{"compound": "SiC", "space_group": "Cm, no. 8", "method": "PET-OMAD-S (machine-learned potential)", "mean atomic volume [Å³ per atom]": 11.0, "observed": "SiC (R3m): volume = 10.35 Å³/atom (diffraction)"}
{"compound": "Zn3CdO4", "space_group": "P-43m, no. 215", "method": "SevenNet-0 (machine-learned potential)", "mean atomic volume [Å³ per atom]": 13.5}
{"compound": "LuInTa2O8", "space_group": "P2, no. 3", "method": "SevenNet-l3i5 (machine-learned potential)", "mean atomic volume [Å³ per atom]": 12.6}
{"compound": "CuAl2-type Ta2Ni", "method": "EAM (force field)", "mean atomic volume [Å³ per atom]": 15.4, "observed": "volume = 15.69 Å³/atom (diffraction)"}
{"compound": "HfPb2Si3N8", "space_group": "C2, no. 5", "method": "DFT (PBEsol)", "mean atomic volume [Å³ per atom]": 12.5}
{"compound": "Ge3SiO8", "space_group": "P2/m, no. 10", "method": "DFT (PBEsol)", "mean atomic volume [Å³ per atom]": 9.0}
{"compound": "zuktamrurite (FeP2)", "method": "r2SCAN meta-GGA", "mean atomic volume [Å³ per atom]": 12.5}
{"compound": "Sr2SnTiO6", "space_group": "Fm-3m", "method": "DFT (PBE)", "mean atomic volume [Å³ per atom]": 13.0}
{"compound": "BaSn5", "space_group": "P6/mmm, no. 191", "method": "r2SCAN meta-GGA", "mean atomic volume [Å³ per atom]": 30.4}
{"compound": "KHgSb", "space_group": "P6_3/mmc, no. 194", "method": "DFT (PBE)", "mean atomic volume [Å³ per atom]": 36.9}
{"compound": "In2Al2PAs3", "space_group": "Cm, no. 8", "method": "DFT-LDA", "mean atomic volume [Å³ per atom]": 24.0}
{"compound": "ZnSnSb2", "space_group": "P-4m2, no. 115", "method": "MACE-MPA-0 (machine-learned potential)", "remark": "doubtful: it relaxed to a cell whose proportions differ from the given one's by over 8%", "mean atomic volume [Å³ per atom]": 29.4}
{"compound": "BCT-ZnO", "method": "DFT (PBE)", "mean atomic volume [Å³ per atom]": 13.0, "observed": "ZnO (P63mc): volume = 11.90 Å³/atom (298 K, diffraction)"}
{"compound": "anti-CdCl2-type Y2C", "method": "PET-OMAD-S (machine-learned potential)", "mean atomic volume [Å³ per atom]": 22.2, "observed": "volume = 22.71 Å³/atom (diffraction)"}
{"compound": "CuAl3", "space_group": "R-3m, no. 166", "method": "DFT (PBEsol)", "mean atomic volume [Å³ per atom]": 14.8}
{"compound": "ferroelectric LiTaO3", "space_group": "R3c, no. 161", "method": "DFT (PBEsol)", "mean atomic volume [Å³ per atom]": 10.5, "observed": "volume = 10.57 Å³/atom (293 K, diffraction)"}